Simulation summary

Formula; Symmetry; Case; Theory; Calculated band gap [eV]; lab value
monoclinic Sc4AlInN6; Pm; -; r2SCAN+D3(BJ)-ATM; 1.3; -
trigonal SnO2; P3121; -; PBEsol+D3(BJ); 1.8; SnO2 (rutile, P42/mnm): band gap = 3.8 eV (powder, UV-vis-NIR diffuse reflectance)
triclinic SnGeBi2Te5; P1; -; GLLB-SC; 0.3; -
hieratite (K2SiF6); -; (110) slab, t_film = 5.8 Å; DFT (r2SCAN); 7.8; bulk K2SiF6 (Fm-3m): optical gap = 9.6 eV (powder, 7.3 K, exciton peak in synchrotron VUV luminescence excitation spectrum)
Fe6PbBi; P-6m2; -; DFT (PBEsol); 0.0; -
LaBi; -; thin film exposing the (001) face, ~10 Å thick; hybrid DFT (HSE06); 0.0; -
tetragonal LaYAl2O6; P4/mmm; -; HSE06@PBE; 4.9; -
MnP-type MoAs; Pnma; (110) slab, t_film = 8.9 Å; DFT (PBE); 0.0; -